Sn2GeSi in R3m, (0001) in-plane biaxial strain of -1.5%; GFN1-xTB (tight binding); average volume per atom: 27.5 Å³ per atom
ZnSiN2 in R-3m; r²SCAN; theoretical band gap: 2.88 eV
ZnGa2In in P4/mmm; WC; average volume per atom: 19.5 Å³ per atom
Ga3TeSe2 in Cm; HSE06+D3(BJ); average electron effective mass: 0.28 m₀
CaBi2O4 in C2/m; HSE06+D3(BJ); E_form: -1.74 eV atom⁻¹
Nb2ZnGa5 in Cmmm; GGA-PBEsol; average volume per atom: 15.4 Å³ per atom
TiO2-II, (001) in-plane biaxial strain of -1%; Buckingham (force field); average volume per atom: 9.9 Å³ per atom [experiment: unstrained TiO2 (P42/mnm): volume 10.39 Å³/atom (diffraction)]
Al3GaBAs5 in R3m, under biaxial strain of +1.5% in the (0001) plane, other dimensions fixed; HSE06; theoretical min. direct gap: 0.846 eV; E(ε) − E(0): 5.532 meV per atom; average in-plane stress (σxx + σyy)/2 (tensile > 0): 2.712 GPa
NiPt2Se6 in R-3; HSE06+D3(BJ); E_form: -0.42 eV atom⁻¹
Ni5V in Cmmm; HSE06; theoretical band gap: 0.00 eV
Sc2ZrTiCu8 in I4/mmm; r²SCAN; lowest zone-center optical phonon frequency (negative if imaginary): 37.67 cm^-1
Zn2KBS3Cl2 in R32; GGA-PBEsol (remark: without LO-TO splitting); highest Γ-point phonon frequency: 860 cm^-1
Ba2LuTaO6 in Fm-3m; PET-MAD-S 1.6 (machine-learned potential) (remark: doubtful: the cell's symmetry or starting geometry may have kept it from a lower structure; without LO-TO splitting); highest Γ-point phonon frequency: 805 cm^-1
Cu2SrO2 in I4_1/amd; DD-r2SCANH+SOC; theoretical band gap: 3.57 eV [experiment: band gap 3.2 eV (p-type)]
Zr2Mg3 in R-3m, under biaxial strain of +3% in the (0001) plane, other dimensions fixed; r²SCAN; density of states within about 0.2 eV of the Fermi energy: 0.578 states/eV per atom; E(ε) − E(0): 17.40 meV per atom; average in-plane stress (σxx + σyy)/2 (tensile > 0): 3.867 GPa
PdNb5 in Cmmm, (010) in-plane biaxial strain of +2%; AM05; density of states within about 0.2 eV of the Fermi energy: 0.882 states/eV per atom; E(ε) − E(0): 11.29 meV per atom; average in-plane stress (σxx + σyy)/2 (tensile > 0): 5.261 GPa
AuSn in P-6m2; r²SCAN; lowest zone-center optical phonon frequency (negative if imaginary): 59.05 cm^-1
PbFCl-type BaFCl, +2.4% [001]/[110] shear strain; PET-MAD-S 1.6 (machine-learned potential); lowest zone-center optical phonon frequency (negative if imaginary): 80.36 cm^-1
zinc-blende SiGe in F-43m, (111) in-plane biaxial strain of +1.5%; HSEsol; theoretical min. direct gap: 2.090 eV
RhEuSi in P4/nmm; SevenNet-0 (machine-learned potential); E_form: -0.92 eV atom⁻¹
WZn2MgO6 in R3; GGA-PBEsol; unit cell dimension a: 5.166 Å; cell parameter along the c axis: 13.81 Å; ρ_calc: 6.789 g/cm3; mean nearest-neighbour distance: 1.913 Å
Zr2Ru3Si in P-3m1; GGA-PBEsol; average volume per atom: 15.4 Å³ per atom
AlGa3PAsSb2 in Pm; r²SCAN; ρ_calc: 4.842 g/cm3; mean nearest-neighbour distance: 2.485 Å; unit cell dimension a: 7.174 Å; b-axis lattice constant: 4.140 Å; cell parameter along the c axis: 7.175 Å; lattice angle β of the conventional cell: 109.6 degrees
PtSrP in P-6m2; r²SCAN; ρ_calc: 7.888 g/cm3; mean nearest-neighbour distance: 2.670 Å; unit cell dimension a: 4.097 Å; cell parameter along the c axis: 4.543 Å; mean Sr-site bond distance (CN = 12): 3.279 Å
Ba2Pb2As2O in I4/mmm; LAK; theoretical band gap: 0.00 eV
InCu5 in P-6m2; optB86b-vdW; density of states within about 0.2 eV of the Fermi energy: 0.277 states/eV per atom
Zr3S4Te2 in P3m1, (0001) in-plane biaxial strain of -2%; rVV10; theoretical band gap: 0.00 eV
Ag4IClBr2 in I-4; GGA-PBEsol; lowest zone-center optical phonon frequency (negative if imaginary): 20.00 cm^-1
Be2BaP2 in I4/mmm; r²SCAN; reciprocal of the direction-averaged inverse hole effective mass: 0.223 m₀
Sr2CAs2ClBr in Cm, uniaxial strain ∥ [010]: -1.5%; WC; E(ε) − E(0): 0.456 meV per atom; σ_uniaxial (tensile > 0): -0.297 GPa
MgZn2P2 in P-3m1; PET-OMat-S (machine-learned potential); average volume per atom: 17.6 Å³ per atom
Al3Sc4N7 in R3m; r²SCAN; reciprocal of the direction-averaged inverse hole effective mass: 0.463 m₀